Calculated properties

(100)-oriented tetragonal ZrO2 surface, 5.4 Å thick
functional: PBE0@PBE
calculated Eg^dir: 5.149 eV
expt.: ZrO2 (tetragonal, P42/nmc): smallest direct gap 5.87 eV (film, nanostructure, 5 nm layers in Al2O3 nanolaminate, Al2O3 absorption subtracted, optical transmission and reflection)

4H-Ge (space group P63/mmc, hexagonal), As_Ge (site 1 of 2), 1 out of 32
functional: PBEsol
a: 4.037 Å
unit cell dimension c: 13.13 Å
avg. dopant–NN distance (4 neighbors): 2.522 Å
change in average atomic volume: 0.696 %

(11-20)-oriented ZnSiN2 surface (space group R3m, rhombohedral), 6.1 Å thick
functional: PBEsol
surface energy per unit area: 1.3 J/m^2

Re3As2S3 (space group P-62m, hexagonal), V_Re^0, 24-atom simulation cell, with respect to the elemental phases
functional: PBE
remark: doubtful: it includes the strain energy of another functional's geometry
defect formation enthalpy ΔHf: -1.2 eV

(11-20)-oriented ordered LiTa0.5Nb0.5O3 surface (space group R-3, rhombohedral), 5.2 Å thick
functional: PBE
remark: doubtful: the cells may differ in a second way, such as a distortion that only some of them made, so their differences needn't come from the stated change
calculated band gap: 3.6 eV

SrAlSi (space group P-6m2, hexagonal), Cd_Al, 1 out of 8
functional: PBEsol
D(E) averaged from about 0.4 eV below to about 0.4 eV above EF: 0.378 states/eV per atom

CoFe (space group Cmmm), (010) surface, 12.1 Å film
functional: PET-OMat-S (machine-learned potential)
surface energy per unit area: 2.3 J/m^2

HfZr3O8 (space group P1)
functional: revTPSS
remark: doubtful: it includes the strain energy of another functional's geometry
ΔE_mix vs. Pca21 HfO2 and Pca21 ZrO2: 0.411 meV atom⁻¹

vacancy-ordered double perovskite Cs2WCl6 (space group Fm-3m), (110) surface, 10.7 Å film
functional: PBEsol
electron work function: 4.2 eV

(110)-oriented LuScP2 surface (space group P4/mmm, tetragonal), 5.4 Å thick
functional: PBE
electron work function: 4.1 eV

CdI2-type HfSe2
functional: PET-OMat-S+D3(BJ) (machine-learned potential)
compression modulus: 40 GPa

(100)-oriented ordered Zr0.5Ti0.5N surface (space group Pmmn, orthorhombic), 9.3 Å thick
functional: PBE
surface energy per unit area: 2.3 J/m^2

HfO2, (100) film, about 8 Å thick, with S for the outermost O
functional: HSE06@PBE
calculated band gap: 2.7 eV

LiZn (space group Cmmm, orthorhombic)
functional: r²SCAN
D(E) averaged from about 0.4 eV below to about 0.4 eV above EF: 0.287 states/eV per atom

TiPtSe2Te2 (space group Cm), sheet, 2 layers
functional: LDA
remark: doubtful
conduction band minimum below the vacuum level: 4.9 eV

(10-10)-oriented NaBaP surface (space group P-62m, hexagonal), 6.8 Å thick
functional: MACE-MPA-0 (machine-learned potential)
surface energy per unit area: 0.6 J/m^2

MnBi2S4 (space group R-3m, rhombohedral), freestanding sheet, 1L nanosheet
functional: LDA
max. atomic spin moment ms: 4.655 Bohr magnetons

InSc3O6 (space group R3)
functional: PBE
calculated band gap: 4.0 eV

Mg2ZnO3 (space group P-3m1), (10-10) surface, 10.3 Å film
functional: LDA
conduction band minimum below the vacuum level: 4.2 eV

Ca3Ag3SbPAs (space group P-6, hexagonal)
functional: r²SCAN
remark: doubtful: it includes the strain energy of another functional's geometry
ΔE_mix vs. P31m Ca3Ag3P2As and P31m Ca3Ag3Sb2As: 13.02 meV atom⁻¹

MgGeN2 (space group R-3m, rhombohedral)
functional: r²SCAN0
calculated largest gap near EF: 4.590 eV
calculated electronic gap between occupied and empty levels: 4.590 eV
expt.: MgGeN2 (Pna21): band gap 4.28 eV (film, optical transmittance)

SnSi5Ge3C3 (space group Pm)
functional: PET-MAD-S 1.6 (machine-learned potential)
remark: doubtful: the cell and its end members may not have kept one structure
ΔE_mix vs. Pm SnSi5Ge6 and Pm SnSi5C6: 316.3 meV atom⁻¹

TaNbCN (space group P3m1, trigonal)
functional: LDA
D(E) averaged from about 0.2 eV below to about 0.2 eV above EF: 0.400 states/eV per atom
average band velocity magnitude at EF: 4.553 10⁵ m/s

Pb3SSeTe (space group P3m1), (11-20) surface, 6.5 Å film
functional: PBE
ionisation energy: 4.5 eV

V6GaGe (space group Pm-3, cubic), Ga_Ge^0, simulation box of 32 atoms
functional: PBEsol
net spin magnetization integrated over the cell: 4.266 Bohr magnetons
max. atomic spin moment ms: 0.151 Bohr magnetons

In2GaAl3P3As3 (space group Cm), (010) surface, 12.1 Å film
functional: r²SCAN
average nearest-neighbour interatomic distance: 2.400 Å
geometric slab thickness excluding atomic radii: 10.57 Å
smallest interatomic separation: 2.312 Å

ordered CdS0.5Se0.25Te0.25 (space group Pm, monoclinic), Se_Te^0, simulation box of 32 atoms
functional: HSE06
calculated largest gap near EF: 1.362 eV
calculated electronic gap between occupied and empty levels: 1.362 eV

ordered Rb0.5Na0.5HO (space group Pm, monoclinic), Cs_Rb, 1 out of 6
functional: r²SCAN
remark: doubtful: it includes the strain energy of another functional's geometry
ΔE_sub: 0.1 eV

beta-Pd2As, Ge_As (site 1 of 2), x_Ge = 11.1%
functional: PBEsol
D(E) averaged from about 0.4 eV below to about 0.4 eV above EF: 0.488 states/eV per atom

TiNbO4 (space group P-421m, tetragonal)
functional: r²SCAN
remark: doubtful
D(E) averaged from about 0.4 eV below to about 0.4 eV above EF: 0.403 states/eV per atom
DOS spin polarization near EF: 70.79 %

ordered PbS0.8Te0.2 (space group I4/m, tetragonal), Te_S^0, 30-atom simulation cell, with respect to the elemental phases
functional: rVV10
remark: doubtful: it includes the strain energy of another functional's geometry
defect formation enthalpy ΔHf: 1.2 eV

SiAl2 (space group P-3m1, trigonal)
functional: r²SCAN
calculated band gap: 0.0 eV